Calculated properties

Compound  Space group  Case  Functional  Calculated band gap [eV]  experimental value
face-centered cubic palladium  -  (1 1 1) surface, thickness t = 17.9 Å  revPBE  0.00  bulk Pd (Fm-3m): band gap = 0 eV (a metal, no gap)
wurtzite InN  P63mc  (11-20) surface, 7.0 Å film  PBE+D4  0.56  bulk InN (P63mc): band gap = 0.7 eV (photoluminescence)